{"formula": "Zn₃AuSr", "sg": "I4mm", "xc": "r2SCAN", "unit-cell parameter a [Å]": 4.315, "cell parameter along the c axis [Å]": 11.08, "ρ [g/cc]": 7.743, "mean NN distance [Å]": 2.722}
{"formula": "Y2Ir3Cu", "sg": "R-3m", "xc": "MACE-MPA-0 (machine-learned potential)", "formation energy from the elements [eV per atom]": -0.67}
{"formula": "ZrTiS₃Se", "sg": "Cm", "xc": "rVV10", "remark": "doubtful: the gap is so narrow that the bands may be inverted", "harmonic average of the effective mass of holes over crystal directions [m_e]": 0.262}
{"formula": "GeTe", "sg": "Pmn2₁", "observed": "GeTe (Fm-3m): volume = 27.27 Å³/atom (diffraction)", "xc": "optB88-vdW", "average volume per atom [A^3/atom]": 29.4}
{"formula": "S", "sg": "P3221", "case": "+1.5% uniaxial strain along [0001]", "xc": "LDA", "remark": "doubtful: it relaxed to a cell whose proportions differ from the given one's by over 8%", "minimum optical phonon frequency ω_min at the Γ point (imaginary modes negative) [1/cm]": 12.00}
{"formula": "Ag₄SrBa₃Se₆", "sg": "Cm", "case": "under biaxial strain of -1.5% in the (100) plane, other dimensions fixed", "xc": "HSE06", "mean NN distance [Å]": 2.842, "shortest center-to-vertex distance in the Sr coordination polyhedron [Å]": 3.075, "longest Sr bond length in the first coordination shell [Å]": 3.183}
{"formula": "chalcopyrite InLiSe₂", "xc": "PBEsol", "average volume per atom [A^3/atom]": 25.8}
{"formula": "Pd₄SO₃", "sg": "I4̄2m", "xc": "PBEsol", "electronic DOS in a window of about ±0.4 eV centered on the Fermi energy [states/eV per atom]": 0.271, "isotropic shear modulus μ (Hill approximation) [GPa]": 29.14, "VRH Young's modulus [GPa]": 82.36, "highest Γ-point phonon frequency of the simulation cell [1/cm]": 552.5, "energy relative to the composition-weighted average of PdO and PdS in their P42/mmc forms [meV atom⁻¹]": 33.94, "Poisson's ratio (Voigt–Reuss–Hill average)": 0.413}